Q: What does HSE06 hybrid DFT give for KBeF3 in Pm-3m?
A: The calculated E<sub>gap</sub> is 10.37 eV.

Experimentally, Sb2O3 (Fd-3m) has a volume of 17.10 Å³/atom (diffraction).
Task: estimate the DFT (PBE) result for Sb2O3 in Pmn21.
Answer: volume 20.9 A^3/atom

Q: What does DFT (PBE) give for Mg<sub>2</sub>Pt<sub>2</sub>Ga in Immm?
A: The theoretical density is 9.50 g/cm3, the formation energy with respect to competing phases is -4 meV per atom, the atomisation energy per atom is 4.12 eV/atom and the DOS at the Fermi level is 0.31 per eV per atom.

Q: What does a learned potential, on a structure that the potential relaxed and DFT didn't give for DyRh2Zn4 in I4/mmm?
A: The MLIP-relaxed volume (no DFT relaxation) is 15.59 A^3/atom, the E<sub>f</sub> (MLIP energy and geometry, not DFT-relaxed) is -0.441 eV/atom and the MLIP energy above competing phases (MLIP-relaxed structure, no DFT relaxation) is 99 meV per atom.

Task: estimate the HSE06 hybrid DFT result for GeCl2 in P42/mnm.
Answer: calculated direct band gap 3.05 eV

Q: What does r2SCAN meta-GGA give for Nb<sub>2</sub>Al in I4/mmm (spin-restricted)?
A: The volume is 17.4 A^3/atom.

Q: What does r2SCAN meta-GGA give for alpha-TiNI in Pmmn?
A: The theoretical density is 4.82 g/cm3.

Task: estimate the r2SCAN meta-GGA result for CsHgBr in P6<sub>3</sub>/mmc.
Answer: formation energy -1.27 eV/atom